r2SCAN predicts that Sn(SeO3)2 [Pa-3] (no spin) has a computed direct gap E<sub>g</sub>^dir of 4.29 eV. HSE06 gives U<sub>2</sub>K<sub>3</sub>O<sub>7</sub> [I4/mmm, tetragonal] a computed direct gap E<sub>g</sub>^dir of 2.05 eV. HSE06 gives In<sub>2</sub>CuAgS<sub>4</sub> [I-4, tetragonal] a computed direct gap E<sub>g</sub>^dir of 1.25 eV and a computed E<sub>gap</sub> with SO coupling of 1.24 eV. HSE06 gives MgCu<sub>2</sub>SiS<sub>4</sub> [I-42m, tetragonal] a computed direct gap E<sub>g</sub>^dir of 3.02 eV. In the lab, MgCu2SiS4 (Pmn21) shows an optical gap of 3.2 eV (at an unstated temperature, by diffuse reflectance). HSE06 predicts that Ag<sub>2</sub>CaTe<sub>2</sub> [Pnma, orthorhombic] has a computed direct gap E<sub>g</sub>^dir of 1.44 eV and a computed E<sub>gap</sub> with SO coupling of 1.27 eV. HSE06 gives Ga<sub>2</sub>BaB<sub>2</sub>O<sub>7</sub> [Cmcm, orthorhombic] a computed direct gap E<sub>g</sub>^dir of 6.12 eV. HSE06 gives Ba3Sr4O7 [Immm] a computed direct gap E<sub>g</sub>^dir of 3.85 eV and a computed E<sub>gap</sub> with SO coupling of 3.75 eV. r2SCAN predicts that MgCN<sub>2</sub> [R-3m, rhombohedral] has a computed direct gap E<sub>g</sub>^dir of 5.22 eV.